First-principles data

| crystal | space group | system | experiment | functional | remark | result |
|---|---|---|---|---|---|---|
| O12 Re3 W1 | Pmm2, #25 | - | - | revPBE | doubtful | D(E) averaged from about 0.4 eV below to about 0.4 eV above EF 0.349 states/eV per atom |
| Bi3SbSe6 | - | sheet, +1% uniaxial strain in its plane, at right angles to a shortest lattice vector | - | PBE0@PBE | doubtful | ionization potential (IP) 6.36 eV |
| Al1 B1 N1 P1 | P-6m2, #187 | uniaxial ε_[11-20] = +3%, ε⊥ = 0 | - | RPBE+D3 | - | calculated band gap 0.27 eV |
| Ge1 N2 Zn1 | P3m1, #156 | - | - | PET-OMat-S (machine-learned potential) | - | C44 67.68 GPa; Hill-averaged Poisson ratio 0.263; polycrystalline longitudinal sound velocity 6.574 km/s; speed of sound (shear waves, polycrystal) 3.727 km/s; Debye temperature (elastic) 539.4 K |
| Nb3V2CN4 | Amm2 | +3% biaxial strain in the (010) plane | - | DFT (PBEsol) | - | calculated band gap 0.00 eV |
| Co2 Fe2 Mn1 Ni7 | Pmmm, #47 | - | - | MEAM (force field) | - | lowest zone-center optical phonon frequency (negative if imaginary) 101.1 cm-1 |
| Nb4C3Hf | P63/mmc | -3% biaxial strain in the (0001) plane | - | PET-OMAD-S (machine-learned potential) | - | strain energy 28.63 meV atom⁻¹; average in-plane stress (tensile positive) -11.84 GPa |
| Li2 Nb1 O6 Sb1 | P4/mmm, #123 | - | - | DFT (PBE) | - | average volume per atom 12.2 Å³/atom |
| ordered Hg0.5Zn0.5S | P3m1, #156 | - | - | DFT (PBE) | - | calculated lowest direct band-gap energy E_dir 0.374 eV |
| C2 Si1 Ti1 | P3m1, #156 | +3% axial strain in the [1-100] direction | - | r2SCAN meta-GGA | - | average volume per atom 11.9 Å³/atom |
| La1 Pt5 | P6/mmm, #191 | +5.4% shear, axes [1-100] and [11-20] | - | WC | - | strain energy 12.01 meV atom⁻¹; τ_shear 3.904 GPa |
| ordered Ta0.2Nb0.8N | P-6m2, #187 | under biaxial strain of +2.4% in the (11-20) plane | - | MACE-MPA-0 (machine-learned potential) | - | strain energy 28.41 meV atom⁻¹; average in-plane stress (tensile positive) 16.78 GPa |
| Ag1 O2 Y1 | P63/mmc, #194 | under biaxial strain of -0.5% in the (11-20) plane | - | HSE06@PBE | - | calculated band gap 3.98 eV |
| Ni1 Si4 Ti2 W1 | Pm, #6 | -3% (100) biaxial strain, out-of-plane dimension fixed | - | MACE-MPA-0 (machine-learned potential) | - | strain energy 29.67 meV atom⁻¹; average in-plane stress (tensile positive) -12.24 GPa |
| Ge1 Sb2 Se2 Te2 | - | sheet, uniaxially strained by -0.75% along a shortest lattice vector | - | HSE06@PBE | - | calculated band gap 0.87 eV |
| I3 Li6 N1 | I4/m, #87 | - | - | PBEsol+D3(BJ) | - | ΔEf -1.24 eV/atom |
| NaI | Fm-3m | at 0.5 GPa | NaI (rock salt, Fm-3m) at ambient pressure: band gap 5.9 eV (mostly low-temperature values) | r2SCAN meta-GGA | - | calculated band gap 4.56 eV |
| FeMo2 | P-3m1 | P-3m1 order with 42% unlike pairs | - | PET-OMat-S (machine-learned potential) | - | configurational energy relative to the ordered P-3m1 structure containing 50% unlike pairs -24.92 meV atom⁻¹ |
| Sn4S5Te2Se | - | sheet, +0.5% biaxial strain in its plane | - | DFT (PBE) | - | D(E) averaged from about 0.2 eV below to about 0.2 eV above EF 0.152 states/eV per atom; strain energy 0.259 meV atom⁻¹; avg. in-plane σ2D (tension > 0) 0.350 N/m |
| Au2 Cu1 | P63/mmc, #194 | - | - | DFT (PBEsol) | - | D(E) averaged from about 0.2 eV below to about 0.2 eV above EF 0.293 states/eV per atom |
| NbWTe4 | Pmn21 | +2.4% biaxial strain in the (100) plane | - | PBE+D3(BJ) | doubtful | strain energy 10.03 meV atom⁻¹ |
| Ta2O5 | I4/mmm | - | Ta2O5 (phase not stated): formation enthalpy -2090 kJ/mol (298 K) | SevenNet-0+D3(BJ) (machine-learned potential) | - | ΔEf -2.71 eV/atom |
| Bi1 Ga2 In1 P2 | P3m1, #156 | - | - | LAK | - | D(E) averaged from about 0.2 eV below to about 0.2 eV above EF 0.045 states/eV per atom |
| Br6 Sc1 V1 | P-31m, #162 | -2% axial strain in the [1-100] direction | - | rVV10 | - | average volume per atom 29.1 Å³/atom |
| ordered SnTe0.5S0.5 | P4/mmm, #123 | - | - | SevenNet-l3i5 (machine-learned potential) | - | average volume per atom 28.8 Å³/atom |
| ScTaC2 | Fd-3m | - | - | r2SCAN meta-GGA | doubtful: it includes the strain energy of another functional's geometry | energy relative to the ordered R-3m structure 0.269 meV atom⁻¹ |
| Hf1 N4 Ta1 Ti2 | P3m1, #156 | - | - | PET-OMAD-S (machine-learned potential) | - | K0 263 GPa |
| C1 Fe1 O2 Sr1 | P4/mmm, #123 | under biaxial strain of -1.2% in the (100) plane | - | SevenNet-l3i5 (machine-learned potential) | - | strain energy 1.942 meV atom⁻¹; average in-plane stress (tensile positive) -1.938 GPa |
| Al1 Bi1 Sb2 Te6 | R3m, #160 | under biaxial strain of +1.6% in the (0001) plane | - | rev-vdW-DF2 | - | average volume per atom 32.1 Å³/atom |
| Gd1 Sb1 | I4/mmm, #139 | - | Gd1 Sb1 (Fm-3m): volume 30.04 Å³/atom (diffraction) | r2SCAN meta-GGA | - | average volume per atom 30.8 Å³/atom |
| FeCoO2 | P4/mmm | - | - | DFT (PBE) | not the ground state | D(E) averaged from about 0.2 eV below to about 0.2 eV above EF 0.811 states/eV per atom; mean carrier speed at the Fermi energy 1.408 10⁵ m/s; spin polarisation near the Fermi level -87.76 %; highest spin magnetic moment among all atomic sites 3.527 μ_B |
| Mg1 O3 Zn2 | P3m1, #156 | under biaxial strain of -3% in the (0001) plane | - | DFT (PBEsol) | without LO-TO splitting | highest phonon wavenumber at q = 0 (without LO–TO splitting) 656 cm-1 |